Simulation summary

Q: What does r²SCAN give for the lanthanum manganese ruthenium silicide LaMnRuSi2 (I-4m2, #119) (+3% uniaxial strain along [100])?
A: The electronic density of states near the Fermi level (within about 0.2 eV) is 0.318 states/eV per atom, the DOS spin polarization near EF is 23.55 % and the maximum local spin moment is 3.119 Bohr magnetons.

Task: estimate the PW91 result for the aluminum zirconium tantalum carbide AlZrTaC3 (C2, #5).
Answer: average volume per atom 11.5 Å^3/atom

Task: estimate the DFT-LDA result for MgCd3O4 (P3m1) (-1% uniaxial strain along [0001]).
Answer: average volume per atom 14.7 Å^3/atom

Q: What does PET-OMat-S (machine-learned potential) give for half-Heusler ScNiSb (F-43m, #216)?
A: The frequency of the lowest Γ-point optical mode (negative values denote imaginary frequencies) is 195.8 cm^-1.

Q: What does r²SCAN give for the calcium chromium sulfide CaCr4S8 (R-3m, #166) (spins alternating (10-10) planes)?
A: The electronic density of states near the Fermi level (within about 0.4 eV) is 0.403 states/eV per atom and the maximum local spin moment is 2.655 Bohr magnetons.

Q: What does PBE+rVV10L give for Ge2SSe (Pmn2_1, #31) (at 1.5 GPa)?
A: The theoretical smallest direct gap is 1.042 eV.
When Ge2SSe (alloy, Pnma) at ambient pressure is measured, the smallest direct gap is 1.38 eV (polarised absorption and photoreflectance).

Q: What does r²SCAN give for BaSi6N8 (Imm2, #44) (+1% biaxial strain in the (100) plane)?
A: The maximum first-shell Si–neighbour separation r_max is 1.767 angstrom and the strain perpendicular to the (100) plane is -0.595 %.

Task: estimate the r2SCAN+rVV10 result for the indium gallium aluminum arsenide InGa2AlAs4 (Cm, #8) (remark: doubtful: it includes the strain energy of another functional's geometry).
Answer: ΔEf -0.43 eV per atom

Q: What does PET-OMAD-S (machine-learned potential) give for Ga2Al5As5Sb2 (R3m, #160)?
A: The GH is 32.77 GPa and the VRH Young's modulus is 83.26 GPa.

Q: What does DFT-LDA give for Sn3S2Se4 (Cm, #8)?
A: The theoretical Eg is 0.42 eV.

Q: What does GGA-PBEsol give for CdCuGeSiO6 (R3)?
A: The net spin moment is 0.10 μB/atom.

Task: estimate the PET-OMat-S (machine-learned potential) result for antiperovskite Sm3InN (+1.5% uniaxial strain along [001]).
Answer: E_strained − E_unstrained 2.359 meV atom⁻¹ and uniaxial stress (tension positive) 2.020 GPa

Q: What does GGA-PBEsol give for Cd3SSeTe (P1, #1) (Cm order with 71% unlike pairs)?
A: The unit-cell parameter a is 4.340 angstrom, the unit-cell edge length b is 6.118 angstrom, the c lattice constant is 7.518 angstrom, the ρ is 5.526 g/cm3 and the mean NN distance is 2.595 angstrom.

Q: What does MACE-MPA-0 (machine-learned potential) give for HfZrMo4 intermetallic (F-43m, #216) (at 5 GPa)?
A: The frequency of the lowest Γ-point optical mode (negative values denote imaginary frequencies) is 114.7 cm^-1.

Q: What does r2SCAN+SOC give for the hafnium titanium oxide HfTiO4 (P-4m2, #115) (remark: without LO-TO splitting)?
A: The highest Γ-point phonon frequency is 702 cm^-1.

Q: What does revPBE+D3(BJ) give for Al3PAs2 (Imm2, #44) (at 6 GPa)?
A: The frequency of the lowest Γ-point optical mode (negative values denote imaginary frequencies) is 83.05 cm^-1.